compound	space group	lab value	method	result
NH<sub>4</sub>Ni(HCO<sub>2</sub>)Cl<sub>2</sub>	C2/c, monoclinic	-	hybrid DFT (HSE06)	maximum absolute site-projected moment within Ni spheres 1.68 μ_B
Sr<sub>3</sub>BiO<sub>6</sub>	P2<sub>1</sub>/c, monoclinic	-	hybrid DFT (HSE06)	maximum absolute site-projected moment within O spheres 0.27 μ_B
CsNiCoCl<sub>6</sub>	P312, trigonal	-	hybrid DFT (HSE06)	maximum absolute site-projected moment within Ni spheres 1.69 μ_B
MnSb2O6	P-31m	MnSb2O6 (P321): ordered moment 4.12 μB (for Mn, 6 K, neutron powder diffraction)	hybrid DFT (HSE06)	maximum absolute site-projected moment within Mn spheres 4.38 μ_B
NH<sub>4</sub>FePO<sub>4</sub>·H<sub>2</sub>O	Pc, monoclinic	-	hybrid DFT (HSE06)	maximum absolute site-projected moment within Fe spheres 3.44 μ_B
Ba<sub>2</sub>MoF<sub>8</sub>	C2/m, monoclinic	-	hybrid DFT (HSE06)	maximum absolute site-projected moment within Mo spheres 1.08 μ_B
AgClF	C2/c	-	hybrid DFT (HSE06)	maximum absolute site-projected moment within Ag spheres 0.44 μ_B
(VO)<sub>2</sub>(SeO<sub>3</sub>)<sub>2</sub>·5H<sub>2</sub>O	C2/c, monoclinic	-	hybrid DFT (HSE06)	maximum absolute site-projected moment within V spheres 0.72 μ_B
TlCuZrF<sub>7</sub>	Cmcm, orthorhombic	-	hybrid DFT (HSE06)	maximum absolute site-projected moment within Cu spheres 0.85 μ_B
YCrF<sub>6</sub>	C2/m, monoclinic	-	hybrid DFT (HSE06)	maximum absolute site-projected moment within Cr spheres 2.41 μ_B
Y<sub>2</sub>NiRhO<sub>6</sub>	P2<sub>1</sub>/c, monoclinic	-	hybrid DFT (HSE06)	maximum absolute site-projected moment within Ni spheres 1.66 μ_B; maximum absolute site-projected moment within Rh spheres 0.52 μ_B
K<sub>2</sub>HgNpO<sub>6</sub>	C2/m, monoclinic	-	hybrid DFT (HSE06)	maximum absolute site-projected moment within Hg spheres 0.23 μ_B; maximum absolute site-projected moment within O spheres 0.15 μ_B; maximum absolute site-projected moment within Np spheres 0.12 μ_B
CrNpF6	R-3	-	hybrid DFT (HSE06)	maximum absolute site-projected moment within Np spheres 3.44 μ_B; maximum absolute site-projected moment within Cr spheres 2.46 μ_B
Ce2UTaN6	P21/c	-	hybrid DFT (HSE06)	maximum absolute site-projected moment within Ce spheres 0.86 μ_B
Li<sub>2</sub>FeF<sub>5</sub>	Cmcm, orthorhombic	-	hybrid DFT (HSE06)	maximum absolute site-projected moment within Fe spheres 4.08 μ_B; maximum absolute site-projected moment within F spheres 0.11 μ_B
Na2MnI2Cl2	C2/m	-	hybrid DFT (HSE06)	maximum absolute site-projected moment within Mn spheres 4.43 μ_B